PBE run on monoclinic copper chromium sulfide CuCr2S4 (P2/m, No. 10) finished: maximum local magnetic moment = 2.35 Bohr magnetons, saturation magnetization = 0.00 T, absolute DOS spin polarization at EF = 0.0 %, energy of the lowest non-ferromagnetic order relative to the ferromagnetic state = -111 meV per magnetic atom [observed: CuCr2S4 (normal spinel, Fd-3m): saturation moment per atom = 0.654 μB]
PBE run on PON (R32) finished: theoretical smallest direct gap = 4.69 eV
r2SCAN run on orthorhombic neptunium manganese boride NpMnB4 (Cmmm, No. 65) finished: heat of formation = -0.57 eV/atom
r2SCAN run on LiLuZnAs2 (P3m1) finished: volume = 19.5 Å^3/atom
HSE06 run on monoclinic cesium niobium iodide CsNbI6 (C2/c, No. 15) finished: theoretical smallest direct gap = 1.17 eV
r2SCAN run on tetragonal lithium molybdenum fluoride LiMoF5 (P4/n, No. 85) finished: volume = 13.5 Å^3/atom
r2SCAN run on tetragonal lithium bismuth oxide Li3BiO4 (I4/mmm, No. 139) finished: decomposition energy ΔEd (compound minus competing phases) = 19 meV/atom
r2SCAN run on K3Fe5O10 (Cm) finished: maximum local magnetic moment = 3.82 Bohr magnetons, saturation magnetization = 0.15 T, energy of the lowest non-ferromagnetic order relative to the ferromagnetic state = -87 meV per magnetic atom
r2SCAN+rVV10 run on VTcBr2Cl4 (C2) finished: maximum local magnetic moment = 2.05 Bohr magnetons, saturation magnetization = 0.00 T, energy of the lowest non-ferromagnetic order relative to the ferromagnetic state = -127 meV per magnetic atom
r2SCAN run on cubic Sr-Ca-Pb compound SrCaPb (F-43m, No. 216) finished: volume = 40.0 Å^3/atom [observed: SrCaPb (Pnma): volume = 35.84 Å³/atom (diffraction)]
LDA run on Ba3Ge7S17 (P1), compare: mixture finished: LDA equilibrium volume = 22.44 Å^3/atom, LDA formation energy = -0.781 eV/atom
r2SCAN+U run on monoclinic potassium vanadium oxide K3V7O16 (Cm, No. 8) finished: maximum local magnetic moment = 1.31 Bohr magnetons, saturation magnetization = 0.14 T, energy of the lowest non-ferromagnetic order relative to the ferromagnetic state = 2 meV per magnetic atom
r2SCAN+U run on tetragonal cadmium beryllium chromium fluoride CdBeCrF4 (P4/n, No. 85) finished: net magnetic moment μ = 0.00 Bohr magnetons per atom
HSE06 run on rhombohedral palladium tin bromide PdSnBr6 (R3, No. 146) finished: theoretical smallest direct gap = 1.18 eV
an optimally tuned hybrid with spin-orbit coupling run on trigonal cesium hafnium fluoride Cs2HfF6 (P-3m1, No. 164) finished: theoretical band gap = 12.45 eV
r2SCAN, from the elastic constants run on orthorhombic rubidium nickel phosphide Rb2NiP2 (Cmcm, No. 63) finished: longitudinal elastic wave velocity of the polycrystalline aggregate = 3.44 km s⁻¹, polycrystalline shear wave velocity vs = 1.95 km s⁻¹, Debye temperature θD calculated from elastic constants = 212 K